Computed values

1. PbSnSSe (space group R-3m), -3% biaxial strain in the (0001) plane, other dimensions held: r²SCAN mean distance to the nearest neighbour 2.911 Å, shortest distance from Sn to its first shell of neighbours 2.864 Å, longest distance from Sn to its first shell of neighbours 2.940 Å
2. MgCN2 (space group P63/mmc), -1.2% [1-100] uniaxial strain: SevenNet-l3i5 (machine-learned potential) volume 11.1 Å³ per atom
3. ScBi2SbS6 (space group P1), +2.4% uniaxial strain along [001]: r²SCAN longest distance from S to its first shell of neighbours 3.345 Å, mean transverse strain -0.636 %
4. Ti2WNi (space group P4/mmm): HSEsol density of states within about 0.2 eV of the Fermi level 0.618 states/eV per atom, mean Fermi velocity 4.726 10⁵ m/s
5. MnRuRhGe (space group F-43m): HSE06 net moment 1.07 μB per atom
6. InGeTe2 (space group R-3m): BEEF-vdW density of states within about 0.2 eV of the Fermi level 0.477 states/eV per atom, mean Fermi velocity 6.584 10⁵ m/s
7. SnGe4SSe4 (space group R3m), -2% [0001] uniaxial strain: HSE06 calculated band gap 0.61 eV
8. RhPt2Zn4 (space group I4/mmm): AM05 (remark: doubtful) density of states within about 0.2 eV of the Fermi level 0.316 states/eV per atom
9. rock-salt YS (space group Fm-3m): GGA-PBEsol density of states within about 0.4 eV of the Fermi level 0.419 states/eV per atom, shear modulus (Hill average) 47.58 GPa, Young's modulus (Hill average) 123.9 GPa, elastic constant C11 265.2 GPa, elastic constant C12 24.23 GPa, elastic constant C44 22.57 GPa [experiment: shear modulus 48.9 GPa (from the elastic constants, on a single crystal), Young's modulus 125.5 GPa (single crystal, isotropic average of ultrasonic single-crystal elastic constants), C11 250 GPa, C12 20 GPa, C44 30 GPa]
10. CaHfNbIr2 (space group I-4m2), on the lattice of CaTiNbIr2: LDA density of states within about 0.2 eV of the Fermi level 0.538 states/eV per atom
11. CsCaInBr2Cl4 (space group C2): PET-OMat-S (machine-learned potential) (remark: without LO-TO splitting) top optical phonon 242 cm⁻¹
12. LiAgO2 (space group C2/c): AM05 volume 11.8 Å³ per atom
13. LaAu4Zn (space group F-43m): N12 energy of formation -0.38 eV per atom
14. La2SSe2 (space group Immm): M06-SX calculated smallest direct gap 2.563 eV
15. BeCd2Te3 (space group Cc): GGA-PBEsol mean distance from Cd to its 4 nearest neighbours 2.802 Å
16. NbTaRuC (space group P-6m2): PET-OMAD-S (machine-learned potential) elastic constant C44 53.49 GPa, Poisson's ratio (Hill average) 0.332, longitudinal speed of sound in a polycrystal 5.610 km/s, transverse speed of sound in a polycrystal 2.811 km/s, elastic Debye temperature 394.0 K
17. GaN: LDA calculated band gap 2.20 eV [experiment: band gap 3.39 eV (2H, 300 K)]
18. Al4P3Sb (space group Amm2): LAK calculated band gap 0.97 eV
19. Ga5PSb4 (space group I-4): r²SCAN hole mass (harmonic mean over directions) 0.098 m_e
20. CdAlSbSe (space group R3m), -1% biaxial strain in the (0001) plane: PBEsol+D3(BJ) volume 27.2 Å³ per atom
21. Zn3S2Te (space group R3m): r²SCAN mean electron mass 0.17 electron masses
22. ZnHfO3 (space group R3c), uniaxial [1-100] strain of +1.5%, laterally clamped: r²SCAN energy relative to the unstrained cell 2.504 meV/atom, uniaxial stress, positive in tension 4.579 GPa
23. CaRh2 (space group Fd-3m): HSE06 volume 17.5 Å³ per atom
24. WMoSiGe3 (space group Cm), -0.5% [100] uniaxial strain: HSEsol calculated band gap 0.00 eV